[SevenNet-l3i5 (machine-learned potential)] D022 VPd3: volume = 14.7 Å^3/atom [lab value: volume 14.34 Å³/atom (diffraction)]
[PBEsol] GeSi4C5 (space group I-4m2): volume = 10.6 Å^3/atom
[GFN1-xTB (tight binding)] HfSi4C5 (space group P3m1): volume = 12.3 Å^3/atom
[r2SCAN] LaRhNiGa2 (space group I-4m2), lattice fixed to that of SrRhNiGa2: average nearest-neighbor distance ⟨dNN⟩ = 2.603 angstrom, average distance from the La site to its 16 nearest neighbors = 3.336 angstrom
[PET-MAD-S 1.6 (machine-learned potential)] RuAsSe (space group P21/c): lowest optical phonon frequency at Γ (imaginary shown as negative) = 111.7 1/cm
[MACE-MPA-0 (machine-learned potential)] ZrNbSn (space group I4/mmm): bulk modulus B0 = 137 GPa
[PBEsol+DMFT] NbSi2C3 (space group P3m1): highest long-lived on-site d-electron moment in the paramagnetic (PM) phase = 0.154 μ_B, max. instantaneous d moment = 1.631 μ_B, quasiparticle mass enhancement 1/Z = 1.069
[r2SCAN] Ba3Y (space group Fm-3m): electron-phonon coupling constant λ = 0.367, electronic mean free path ℓ at 300 K = 5.598 nm
[SOGGA] SrCu2SiS4 (space group I-42m), +3.6% biaxial strain in the (001) plane, other dimensions held: ⟨ε∞⟩ = 7.073, directionally averaged long-wavelength refractive index = 2.660
[BLYP] Ta2CuAl (space group I4/mmm): volume = 16.5 Å^3/atom
[HSE06] WPt2Cu (space group Pmmm) (remark: without LO-TO splitting): ω_max(Γ) = 201 1/cm
[MGGAC] InAl2As3 (space group Pmn21): calculated Eg^dir = 1.854 eV
[LDA] SrAu2Te2 (space group P-3m1): volume = 27.7 Å^3/atom
[SevenNet-l3i5+D3(BJ) (machine-learned potential)] LaHBrI (space group R3m), at 1 GPa: volume = 26.3 Å^3/atom
[PBEsol] Nb2Mo3Al (space group R-3m): electron-phonon resistivity at 300 K = 17.2 μΩ·cm
[evGW0@r2SCAN] RbMgAuS2 (space group Cmme): calculated Eg^dir = 3.539 eV
[HSE06] NiPt5Co2 (space group I4/mmm): D(E) averaged from about 0.4 eV below to about 0.4 eV above EF = 0.404 states/eV per atom, spin polarisation of the electronic states near the Fermi level = -6.39 %, largest local spin magnetic moment μ_spin = 2.468 μ_B, mixing enthalpy with respect to Pm-3m Ni3Co and Pm-3m Pt3Co = -75.66 meV/atom
[PBEsol] CdB2PbO6 (space group R-3), -1.2% biaxial strain in the (10-10) plane: low-frequency dielectric constant = 12.4
[AM05] NaO (space group P63/mmc): calculated VBM–CBM gap = 1.82 eV
[r2SCAN] Ti2Cr (space group Cmcm), -1% equibiaxial strain in (001): D(E) averaged from about 0.2 eV below to about 0.2 eV above EF = 1.245 states/eV per atom, strain-induced change in total energy = 1.834 meV/atom, mean in-plane normal stress in the tension-positive convention = -2.235 GPa
[HLE17] Sr2MnI6 (space group P-31m): net magnetic moment μ = 0.56 μ_B/atom
[PBEsol] RaMgPH (space group P3m1), +1% biaxial strain in the (0001) plane, other dimensions held (remark: doubtful: two programs disagree under PBEsol): ne − no = -0.093
[r2SCAN] α-NbPd3: unit-cell edge length a = 3.901 angstrom, cell parameter along the c axis = 8.027 angstrom, calculated density = 11.21 g/cc, average nearest-neighbor distance ⟨dNN⟩ = 2.758 angstrom, smallest first-neighbour distance of palladium = 2.758 angstrom, maximum distance from Pd to its first-shell neighbors = 2.798 angstrom [lab value: a = 3.87, c = 7.96 Å (diffraction)]
[r2SCAN] Ag2HgHfSTe3 (space group Cm): volume = 31.2 Å^3/atom
[PBEsol] Ca2MgNBi (space group P4/mmm): bulk modulus B0 = 64 GPa
[HSE06] Sn2PbSi (space group P3m1), at 3 GPa (remark: without LO-TO splitting): ω_max(Γ) = 444 1/cm
[rVV10] LuHAt2 (space group P63/mmc): bulk modulus B0 = 30 GPa
[vdW-DF-C09] InAlPSb (space group R3m), -3.6% equibiaxial strain in (0001): D(E) averaged from about 0.2 eV below to about 0.2 eV above EF = 0.151 states/eV per atom, mean Fermi velocity ⟨vF⟩ = 4.222 10⁵ m/s
[r2SCAN] LaSc2InN4 (space group I4/mmm) (remark: doubtful): hole effective mass mh* harmonically averaged over directions = 0.591 m_0
[Hartree-Fock+SOC] TaP (space group I41md), +1.6% equibiaxial strain in (001), other strain components zero: strain-induced change in total energy = 14.01 meV/atom, mean in-plane normal stress in the tension-positive convention = 8.245 GPa
[LDA] Zn3Al (space group Pm-3m): D(E) averaged from about 0.2 eV below to about 0.2 eV above EF = 0.290 states/eV per atom, mean Fermi velocity ⟨vF⟩ = 13.62 10⁵ m/s
[PBEsol] In2Ga4AlAsSb6 (space group Cm): isotropic aggregate VP = 4.024 km s⁻¹, polycrystalline transverse sound velocity = 2.271 km s⁻¹, θD^el = 244.0 K